When the calcium cadmium zinc selenide CaCd2ZnSe4 in #121 is calculated with r2SCAN+rVV10, the volume is 28.1 Å³ per atom.

When Sc5O5N in #12 is calculated with r2SCAN meta-GGA, the volume is 11.6 Å³ per atom.

We ran r2SCAN meta-GGA on Li2SnGeS4 in #121 and found that its volume is 20.5 Å³ per atom.

When the strontium bismuth oxide Sr4Bi2O in #107 is calculated with r2SCAN meta-GGA, the volume is 31.8 Å³ per atom.

We ran r2SCAN0 on the zinc beryllium telluride Zn3BeTe4 in #121 and found that its volume is 26.8 Å³ per atom.

We ran r2SCAN meta-GGA on Fe4Co5 intermetallic in #139 and found that its volume is 11.3 Å³ per atom.

When DyCuSn intermetallic in #186 is calculated with r2SCAN meta-GGA, the volume is 21.3 Å³ per atom.

When the scandium cadmium nitride Sc2CdN in #59 is calculated with r2SCAN meta-GGA, the volume is 16.7 Å³ per atom.

When Ag2NiO2 in C2/m is calculated with r2SCAN meta-GGA, the volume is 12.5 Å³ per atom. As measured, it has a volume of 11.82 Å³/atom (diffraction).

We ran r2SCAN+rVV10 on La4O4S3 in #38 and found that its volume is 19.8 Å³ per atom.

When HfRu in Fd-3m is calculated with r2SCAN meta-GGA, the volume is 16.8 Å³ per atom. Measurements on HfRu (Pm-3m) find a volume of 16.77 Å³/atom (diffraction).

We ran r2SCAN meta-GGA on Tb2H4Se in #166 and found that its volume is 12.7 Å³ per atom.

We ran HSE06 hybrid DFT on the barium yttrium gallium oxide Ba6Y2Ga4O15 in #13 and found that its volume is 16.2 Å³ per atom.

We ran HSEsol on brownmillerite Sr2In2O5 in Ima2 and found that its volume is 15.1 Å³ per atom. Experiment gives it a volume of 15.46 Å³/atom (diffraction).

When La5Ge5Si2 in #12 is calculated with r2SCAN meta-GGA, the volume is 25.1 Å³ per atom.

We ran r2SCAN meta-GGA on the rubidium lanthanum copper sulfide RbLa2CuS4 in #63 and found that its volume is 26.5 Å³ per atom.

We ran r2SCAN meta-GGA on the scandium hafnium nitride Sc2HfN3 in #71 and found that its volume is 11.4 Å³ per atom.

When Pt8Zn intermetallic in #139 is calculated with r2SCAN meta-GGA, the volume is 15.1 Å³ per atom.

We ran r2SCAN+rVV10 on La2Si3O9 in #2 and found that its volume is 14.9 Å³ per atom.

We ran r2SCAN+U on Fe2(PO4)Cl in #15 and found that its volume is 13.7 Å³ per atom. Measurements on it find a volume of 13.54 Å³/atom (diffraction).

When L12 ZrAl3 is calculated with r2SCAN meta-GGA, the volume is 17.1 Å³ per atom. Experimentally, ZrAl3 (I4/mmm) has a volume of 17.34 Å³/atom (diffraction).

We ran r2SCAN meta-GGA on the hafnium titanium carbide HfTi3C4 in #166 and found that its volume is 10.7 Å³ per atom.

When GdMo2SiC in #63 is calculated with r2SCAN meta-GGA, the volume is 16.3 Å³ per atom.

We ran r2SCAN meta-GGA on Cs3Bi7Se12 in Cm and found that its volume is 33.9 Å³ per atom. Measurements on Cs3Bi7Se12 (Cm) find a volume of 33.29 Å³/atom (293 K, diffraction).